Calculated properties

We ran r²SCAN+rVV10 on SO2Cl2 (Fdd2) and found that its calculated band gap is 4.39 eV.
When Pb₂CdBr₆ (P3̄1m) (-0.5% strain applied along the [112̄0] axis) is calculated with HSE06, the calculated band gap is 3.62 eV.
When Cu₃AsS₄ (P4̄3m) ((111) in-plane biaxial strain of -1%) is calculated with HSE06, the calculated band gap is 0.00 eV. Measurements on unstrained Cu3AsS4 (phase not stated) find a band gap of 1.24 eV (298 K).
We ran HSE06 on Fe₆InGe (P4/mmm) (remark: doubtful: it relaxed to a cell whose proportions differ from the given one's by over 8%) and found that its calculated band gap is 0.00 eV.
When Y₃MoO₆ (R3̄) ((101̄0) in-plane biaxial strain of +3%) is calculated with HSE06 (remark: doubtful: a missing or small moment may come from starting with too little spin, or none), the calculated band gap is 1.31 eV.
When rhenium ditelluride (P3̄m1) is calculated with LDA, the calculated band gap is 0.00 eV.
We ran PBEsol on Cs2La2TeSe3 (P3m1) (+2% biaxial strain in the (11-20) plane) and found that its calculated band gap is 1.49 eV.
We ran HSE06 on Cd₃Se₂Te (P3̄m1) and found that its calculated band gap is 0.00 eV.
When C₄H₈N₂O₂Se (P1̄) (-3% strain applied along the [010] axis) is calculated with LDA, the calculated band gap is 2.30 eV.
When ordered K₀.₂Na₀.₈Br (Immm) is calculated with HISS+SOC, the calculated band gap is 5.63 eV.
When ordered In₀.₄Al₀.₆P (R3m) ((0001) in-plane biaxial strain of +2%) is calculated with B3LYP, the calculated band gap is 2.54 eV.
We ran AM05 on AgAlSe2 (P-4m2) (+3% biaxial strain in the (001) plane) and found that its calculated band gap is 0.60 eV. As measured, unstrained AgAlSe2 (I-42d) has a band gap of 2.7 eV (powder, diffuse reflectance).